Ca2Mg2Bi3 in C2/m; hybrid DFT (HSE06); calculated VBM–CBM gap 0.52 eV
rhombohedral LiCa$_2$IO$_6$ in #148; hybrid DFT (HSE06); calculated VBM–CBM gap 5.03 eV
MgBr2 in R-3m; hybrid DFT (HSE06); calculated VBM–CBM gap 5.60 eV; vs experimental value: MgBr2 (P-3m1): band gap = 8.2 eV
trigonal CePaMoO$_6$ in #163; hybrid DFT (HSE06); calculated VBM–CBM gap 1.34 eV
CaIr2In9 in P6/mmm; DFT (r2SCAN); calculated VBM–CBM gap 0.00 eV
GdCoH3 in Cmcm; hybrid DFT (HSE06); calculated VBM–CBM gap 0.33 eV
rhombohedral Ba$_4$NiFe$_3$O$_{12}$ in #166; hybrid DFT (HSE06); calculated VBM–CBM gap 0.00 eV
monoclinic KPd(SO$_4$)$_2$ in #12; hybrid DFT (HSE06); calculated VBM–CBM gap 2.11 eV
orthorhombic BaLuCuSe$_2$S in #63; hybrid DFT (HSE06); calculated VBM–CBM gap 1.82 eV
rhombohedral LaMgGeBr in #166; hybrid DFT (HSE06); calculated VBM–CBM gap 1.28 eV
Y5Bi4P in I4/m; hybrid DFT (HSE06); calculated VBM–CBM gap 0.00 eV
triclinic C$_{14}$H$_{18}$Cl$_2$N$_6$O$_6$ in #2; r²SCAN+rVV10; calculated VBM–CBM gap 3.56 eV
monoclinic Zr$_2$CoBi in #11; DFT (r2SCAN); calculated VBM–CBM gap 0.00 eV
monoclinic AlLaBaTe4 in P21/m; r²SCAN+rVV10; calculated VBM–CBM gap 0.98 eV
monoclinic C$_{17}$H$_{20}$O in #9; hybrid DFT (HSE06); calculated VBM–CBM gap 4.51 eV
hexagonal Ba$_3$Sr$_3$Sb$_2$P$_4$ in #189; hybrid DFT (HSE06); calculated VBM–CBM gap 0.94 eV
hexagonal Y$_3$PtGa$_3$Sn$_2$ in #189; DFT (r2SCAN); calculated VBM–CBM gap 0.00 eV
Bi2S3 in R-3c; hybrid DFT (HSE06); calculated VBM–CBM gap 1.47 eV; vs experimental value: Bi2S3 (orthorhombic, Pnma): band gap = 1.3 eV
NbRuPt in Cmcm; DFT (r2SCAN); calculated VBM–CBM gap 0.00 eV
tetragonal NiPdS$_2$ in #115; hybrid DFT (HSE06); calculated VBM–CBM gap 1.32 eV
orthorhombic BaCuSb$_2$Te$_4$ in #63; r²SCAN+rVV10; calculated VBM–CBM gap 0.00 eV
triclinic LiPbP$_3$O$_9$ in #2; hybrid DFT (HSE06); calculated VBM–CBM gap 6.11 eV
perovskite CeScO$_3$; hybrid DFT (HSE06); calculated VBM–CBM gap 3.61 eV; vs experimental value: band gap = 2.91 eV
Sc3Ni3Si in C2/m; DFT (r2SCAN); calculated VBM–CBM gap 0.00 eV